Computed values

Q: What does Stillinger-Weber (force field) give for Hg₄SSeTe₂ in P3m1?
A: The lowest optical-branch frequency at the BZ center (negative for an imaginary mode) is 28.40 cm-1.

Measurements on SiO2 (P6422) find a volume of 13.23 Å³/atom (diffraction).
Q: What does DFT-r2SCAN give for high quartz (silica)?
A: The average volume per atom is 14 Å3/atom.

Experiment gives VN (NaCl type, Fm-3m) a Debye temperature of 527 K (298 K, diffraction, X-ray Debye-Waller factors).
Q: What does DFT-PBEsol give for VN in P63mc?
A: The Debye temperature Θ$_D$ from the average sound velocity is 527.9 K.

Task: estimate the DFT-r2SCAN result for ZrSiN2O in Cc (on the lattice of GeSiN2O).
Answer: reciprocal of the direction-averaged inverse hole effective mass 1.154 m₀

Task: estimate the DFT (LDA) result for V$_6$BiN$_2$ in P312.
Answer: mass per unit volume 7.660 g/cm^3, nearest-neighbor distance averaged over all atoms 2.060 Å, unit-cell parameter a 5.513 Å, unit-cell parameter c 4.469 Å and ⟨d$_{NN}$⟩ (Bi site, 6-fold coordination) 2.592 Å

In experiments on SnO2 (P42/mnm), the band gap is 3.62 eV (300 K).
Task: estimate the GW (G0W0 from PBE) result for rutile tin dioxide.
Answer: calculated bandgap energy 2.0 eV

Q: What does DFT (LDA) give for PdNiSi$_2$ in Pmn2$_1$ (uniaxial strain ε = +1% along [001])?
A: The E$_{strain}$ is 0.675 meV atom⁻¹ and the σ$_{uniaxial}$ (tensile > 0) is 1.568 GPa.

Q: What does SevenNet-0 (machine-learned potential) give for Al2PAs in R3m (on the lattice of Ga2PAs)?
A: The compression modulus is 77 GPa.

Q: What does DFT (LDA) give for MnFe$_4$Co$_3$ in Pm (uniaxial strain ε = -1.5% along [001])?
A: The density of states N(E) averaged over approximately E$_F$ ± 0.2 eV is 1.272 states/eV per atom, the spin polarization near the Fermi level is -3.63 % and the maximum atom-resolved spin moment is 2.389 μ_B.

Task: estimate the DFT-PBE result for NaYAsBr in R3m (ε$_{biax}$ = +1% in the (0001) plane).
Answer: calculated min. direct gap 2.256 eV

Task: estimate the rev-vdW-DF2 result for W$_2$Re$_2$SeTe$_7$ in P3m1.
Answer: enthalpy of formation 0.0 eV atom⁻¹

Task: estimate the BLYP+U result for Li2TaNbO6 in P4/m.
Answer: average volume per atom 12 Å3/atom

Q: What does DFT-r2SCAN give for ordered ZnS$_{0.5}$Se$_{0.5}$ in Pmn2$_1$ (+1.6% (010) biaxial strain, out-of-plane dimension fixed)?
A: The nearest-neighbor distance averaged over all atoms is 2.385 Å, the shortest Zn–neighbor distance in the first coordination shell is 2.350 Å and the first-shell Zn bond distance (max.) is 2.471 Å.

Task: estimate the SevenNet-l3i5 (machine-learned potential) result for NaAuCl$_2$ in Amm2.
Answer: enthalpy of formation -0.8 eV atom⁻¹

Task: estimate the PET-OMat-S (machine-learned potential) result for Zr$_2$VRu$_3$Si$_3$ in Amm2 (uniaxial strain ε = -1.5% along [100]).
Answer: E$_{strain}$ 1.781 meV atom⁻¹ and σ$_{uniaxial}$ (tensile > 0) -2.475 GPa

Task: estimate the SevenNet-0 (machine-learned potential) result for Ti$_2$N (dititanium nitride) in P-3m1.
Answer: lowest optical-branch frequency at the BZ center (negative for an imaginary mode) 200.0 cm-1

Q: What does PBE+U give for EuZnSi2 in I41/amd?
A: The maximum atom-resolved spin moment is 6.680 μ_B.

Measurements on Si (Ia-3) find a volume of 18.26 Å³/atom (diffraction).
Task: estimate the RPBE result for Si in Ia-3.
Answer: average volume per atom 19 Å3/atom

Task: estimate the WC result for WGa4 in Immm (remark: doubtful: it includes the strain energy of another functional's geometry).
Answer: enthalpy of formation 0.2 eV atom⁻¹

Q: What does SevenNet-0 (machine-learned potential) give for PbSnZr$_2$O$_6$ in P4/mmm?
A: The average volume per atom is 15 Å3/atom.

Q: What does DFT-PBE give for ordered Ga$_{0.5}$In$_{0.5}$N in P4/mmm (in the GaScN$_2$ lattice) (remark: doubtful)?
A: The density of states N(E) averaged over approximately E$_F$ ± 0.2 eV is 0.086 states/eV per atom.

Q: What does PBE+U give for Ca2CrO3F in P4/nmm?
A: The net magnetization is 0.0 μB per atom.

Q: What does DFT-PBE give for YSc$_2$InN$_4$ in I4/mmm (uniaxial strain ε = -1.6% along [110])?
A: The E$_{strain}$ is 3.128 meV atom⁻¹ and the σ$_{uniaxial}$ (tensile > 0) is -4.819 GPa.

Q: What does DFT-PBE give for Cs$_2$LiFeF$_6$ in P-3m1?
A: The lowest optical-branch frequency at the BZ center (negative for an imaginary mode) is 30.49 cm-1.

Experiment gives TiZn (Pm-3m) a = 3.146 Å (B2 (CsCl type)).
Task: estimate the DFT-PBE result for B2 TiZn in Pm-3m.
Answer: mass per unit volume 6.066 g/cm^3, nearest-neighbor distance averaged over all atoms 2.720 Å, unit-cell parameter a 3.141 Å and ⟨d$_{NN}$⟩ (Zn site, 8-fold coordination) 2.720 Å

Q: What does DFT-PBEsol give for ordered Ga$_{0.4}$Al$_{0.6}$P in C2?
A: The low-frequency dielectric constant is 11.

Q: What does DFT-PBE give for Ta$_2$NbCN$_2$ in Ima2?
A: The average volume per atom is 12 Å3/atom.

Task: estimate the DFT-PBEsol result for MgCd3S4 in Pm.
Answer: reciprocal of the direction-averaged inverse hole effective mass 0.427 m₀

Q: What does DFT-PBE give for a 2D form of ordered MoSe$_{0.5}$Te$_{1.5}$ (uniaxially strained by -0.5% along a shortest lattice vector) (remark: doubtful)?
A: The E$_{vac}$ − E$_{CBM}$ is 3.9 eV.

Q: What does PET-OMat-S (machine-learned potential) give for Ag$_3$Au$_3$Sn$_2$ in R3m?
A: The average volume per atom is 20 Å3/atom.

Q: What does PW91 give for HfZr2N3 in I4/mmm?
A: The density of states N(E) averaged over approximately E$_F$ ± 0.2 eV is 0.318 states/eV per atom.

Task: estimate the RPBE result for Fe$_4$Co$_3$Pt in P4/mmm.
Answer: density of states N(E) averaged over approximately E$_F$ ± 0.2 eV 0.848 states/eV per atom, spin polarization near the Fermi level -64.85 % and maximum atom-resolved spin moment 2.837 μ_B